Calculated properties

According to DFT-PBE, MnVO3 [R-3] has a maximum spin magnetic moment on a single atom of 4.096 μ_B. According to DFT (LDA), BaMnAsCl [Cm] ((001)-plane biaxial strain: +2.4%) has a maximum spin magnetic moment on a single atom of 3.919 μ_B. According to BLYP, TiYSc2O6 [R32] has a maximum spin magnetic moment on a single atom of 0.888 μ_B. At the PBE+U level, Ba₃CoGe₅O₁₄ [P321] shows a maximum spin magnetic moment on a single atom of 2.740 μ_B. According to DFT-PBEsol, a sheet of VMoO5 (-1% uniaxial strain in its plane, at right angles to a shortest lattice vector) (remark: doubtful) has a maximum spin magnetic moment on a single atom of 0.338 μ_B. According to DFT-r2SCAN, potassium trivanadate [P2₁/m] has a maximum spin magnetic moment on a single atom of 0.000 μ_B. At the DFT-PBEsol level, the magnesium copper zinc oxide Mg₃CuZn₂O₆ [P3m1] shows a maximum spin magnetic moment on a single atom of 0.314 μ_B. According to PBE+U, the Ba-Gd-Al compound Ba₂Gd₃Al₉ [R3m] has a maximum spin magnetic moment on a single atom of 7.020 μ_B. According to DFT-HSE06, the hafnium tantalum titanium oxide HfTaTiO₆ [Imm2] has a maximum spin magnetic moment on a single atom of 0.930 μ_B. At the DFT-PBEsol level, the lithium magnesium manganese oxide Li₂MgMn₃O₈ [R3̄m] (under uniaxial strain of -2.4% in the [0001] direction) shows a maximum spin magnetic moment on a single atom of 2.767 μ_B, an E_strained − E_unstrained of 3.416 meV per atom and a uniaxial stress (tension positive) of -4.384 GPa. Measurements on unstrained Li2MgMn3O8 (cation-ordered cubic spinel, P4332) find an ordered moment of 3 μB (powder, for Mn, 1.8 K, SQUID magnetisation isotherm up to 7 T). At the DFT-r2SCAN level, the hafnium vanadium oxide HfVO₄ [P4̄m2] shows a maximum spin magnetic moment on a single atom of 1.078 μ_B. According to DFT-PBE, the strontium manganese iron oxide Sr₂MnFeO₆ [P4/mmm] ((001)-plane biaxial strain: +1.5%) has a maximum spin magnetic moment on a single atom of 3.453 μ_B. At the DFT-PBEsol level, the silver manganese fluoride AgMnF₃ [Pm3̄m] (remark: not the ground state) shows a maximum spin magnetic moment on a single atom of 4.332 μ_B. At the PBE+U level, Sr4TiV2O10 [I4/mmm] shows a maximum spin magnetic moment on a single atom of 0.980 μ_B. At the DFT-r2SCAN level, the silver iron oxide Ag₄FeO₃ [Cc] shows a maximum spin magnetic moment on a single atom of 3.660 μ_B. At the DFT-PBE level, the W-Cr-Fe compound WCrFe₄ [P3̄m1] shows a maximum spin magnetic moment on a single atom of 1.260 μ_B. At the PBE+U level, BiInMn2O6 [R3] shows a maximum spin magnetic moment on a single atom of 4.430 μ_B. At the DFT-r2SCAN level, the cobalt manganese iron oxide CoMnFeO₄ [C2/c] shows a maximum spin magnetic moment on a single atom of 4.080 μ_B. According to DFT-r2SCAN, Na₂Co₂Ge₂O₇ [Ama2] has a maximum spin magnetic moment on a single atom of 2.620 μ_B. At the LDA (VWN) level, Li2Ni3F8 [R-3m] shows a maximum spin magnetic moment on a single atom of 1.646 μ_B. At the DFT-PBEsol level, europium(II) hydride [P4₂/mnm] shows a maximum spin magnetic moment on a single atom of 6.537 μ_B and an energy relative to the Pnma phase of 242.3 meV per atom. At the DFT-r2SCAN level, Cr₂OSI₂ [Pmm2] (under 1 GPa) shows a maximum spin magnetic moment on a single atom of 3.099 μ_B. At the PBE+U level, LiGdGeO4 [Pnma] shows a maximum spin magnetic moment on a single atom of 6.840 μ_B. At the rev-vdW-DF2 level, MnTiO2Br2 [Pmm2] (+1% biaxial strain in the (001) plane) shows a maximum spin magnetic moment on a single atom of 4.305 μ_B, an E_strained − E_unstrained of 1.825 meV per atom and an avg. in-plane stress (+ = tension) of 1.653 GPa. According to DFT-r2SCAN, the rubidium lithium molybdenum fluoride Rb₂LiMoF₆ [Fm3̄m] (lattice parameters set to Cs₂LiMoF₆ values) has a maximum spin magnetic moment on a single atom of 2.507 μ_B. At the DFT-HSE06 level, iron monosilicide [P6₃/mmc] (NiAs-type input structure) (remark: doubtful) shows a maximum spin magnetic moment on a single atom of 2.154 μ_B. According to DFT-HSE06, the copper neodymium oxide CuNdO₂ [I4₁/amd] (lattice parameters set to NaNdO₂ values) has a maximum spin magnetic moment on a single atom of 2.894 μ_B. At the PBE+U level, the manganese gold iron oxide MnAuFeO₄ [Pnma] shows a maximum spin magnetic moment on a single atom of 4.260 μ_B. At the DFT-HSE06 level, LaAs₂FeO₆ [R3] (lattice parameters set to LaSb₂FeO₆ values) shows a maximum spin magnetic moment on a single atom of 4.186 μ_B. At the DFT-PBEsol level, the europium calcium titanium oxide EuCaTi₂O₆ [P4/mmm] (lattice parameters set to EuSrTi₂O₆ values) shows a maximum spin magnetic moment on a single atom of 6.467 μ_B. According to PBE+U, the rubidium iron titanium oxide RbFeTiO₄ [Imm2] has a maximum spin magnetic moment on a single atom of 4.180 μ_B. According to DFT-r2SCAN, the strontium magnesium manganese fluoride SrMgMnF₆ [P3̄1c] has a maximum spin magnetic moment on a single atom of 4.620 μ_B.